Calculations on Ba2SnTiO6 in P4mm with GGA-PBE yield a calculated electronic band gap of 2.15 eV.

With GGA-PBE, we obtain for Ni4PdCoFe2 in C2/m, no. 12 (+1.5% uniaxial strain parallel to [010]) a magnetic moment of 1.29 Bohr magnetons per atom.

With PBEsol+D3(BJ), we obtain for AlGaNP in R3m, no. 160 (at a pressure of 5 GPa) a cell volume per atom of 14.3 Å³/atom.

Calculations on ordered In0.25Ga0.75Te0.5Se0.5 in P3m1, no. 156 ([0001] axis strained by +2%, remaining dimensions unchanged) with PBE+D3(BJ) (remark: without LO-TO splitting) yield a highest-frequency Γ mode without LO–TO splitting of 279 cm⁻¹.

Calculations on ordered PbHf0.5Ti0.5O3 in Pmm2, no. 25 (biaxially strained by +1% in the (001) plane) with r²SCAN yield a cell volume per atom of 13.7 Å³/atom.

Calculations on Nb2MgBa3O9 in P-3m1, no. 164 (-2.4% uniaxial strain parallel to [0001]) with r²SCAN yield a ⟨ε⊥⟩ of 0.531 %.

Experimentally, HfO2 (P21/c) has a volume of 11.53 Å³/atom (diffraction). Calculations on anatase HfO2 with PET-MAD-S 1.6 (machine-learned potential) yield a cell volume per atom of 14.0 Å³/atom.

Calculations on Ta2Te5 in I4/mmm, no. 139 with MACE-MPA-0 (machine-learned potential) yield a wavenumber of the lowest-lying optical phonon at the Brillouin zone centre (negative if imaginary) of -48.41 cm⁻¹.

With HSE06+D3(BJ), we obtain for a 2D form of BiTeCl (uniaxial Δa/a0 = +1.6%, with a the shortest lattice vector) (remark: doubtful) a VBM depth below vacuum of 6.38 eV.

Measurements on LuLaO3 (perovskite, Pnma) find an optical gap of 5.6 eV. Calculations on LuLaO3 in P3m1, no. 156 with GGA-PBE yield a calculated minimum direct band gap of 3.716 eV.

With GGA-PBE, we obtain for ordered Hf0.5Zr0.5Cl4 in P2, no. 3 (remark: doubtful) a harmonic mean of the directional hole effective masses of 2.151 m₀.

With r²SCAN, we obtain for ordered In0.5Al0.5Sb in P3m1, no. 156 a wavenumber of the lowest-lying optical phonon at the Brillouin zone centre (negative if imaginary) of 39.92 cm⁻¹.

With MACE-MPA-0 (machine-learned potential), we obtain for V3Ti3C4 in P3m1, no. 156 a formation energy per atom of -0.51 eV/atom.

With GGA-PBEsol, we obtain for ordered Hg0.5Zn0.5 in P-6m2, no. 187 (remark: without LO-TO splitting) a highest-frequency Γ mode without LO–TO splitting of 161 cm⁻¹.

With CHGNet 0.3.0 (machine-learned potential), we obtain for BaSrTi2O6 in Fm-3m (-1.2% biaxial strain in the (110) plane) a strain energy Es of 3.611 meV per atom and an average of the two in-plane principal stresses (tension taken as positive) of -3.838 GPa.

With GGA-PBEsol, we obtain for Li2BeSiO4 in C2221 (-1.5% biaxial strain in the (001) plane, other dimensions held) a mean nearest-neighbour distance of 1.697 angstrom, a minimum distance from Si to its nearest neighbors of 1.630 angstrom and a maximum distance from Si to its first-shell neighbors of 1.643 angstrom.